Compound & Space group & Case & Theory & Remark & Maximum zone-center phonon frequency (no LO-TO splitting) [cm⁻¹] & lab value \\
\hline
Zr2HfN3 & #139 & - & MACE-MPA-0 (machine-learned potential) & without LO-TO splitting & 453 & - \\
NaYSe2 & R-3m & - & DFT (LDA) & without LO-TO splitting & 221 & - \\
chalcopyrite GaAgTe2 & - & - & PET-OMAD-S (machine-learned potential) & without LO-TO splitting & 199 & - \\
layered CoLiO2 & - & 15 GPa & PET-OMAD-S (machine-learned potential) & without LO-TO splitting & 625 & CoLiO2 (rhombohedral layered, R-3m) at ambient pressure: highest zone-centre phonon = 595 cm⁻¹ (Raman spectroscopy) \\
B2 RuZr & - & - & DFT-r2SCAN & without LO-TO splitting & 187 & - \\
MoNbTi2N4 & #65 & - & PET-MAD-S 1.6 (machine-learned potential) & without LO-TO splitting & 595 & - \\
Ga2AgTi & #119 & - & PET-OMat-S (machine-learned potential) & without LO-TO splitting & 227 & - \\
antifluorite K2Se & - & - & DFT-PBEsol & without LO-TO splitting & 122 & - \\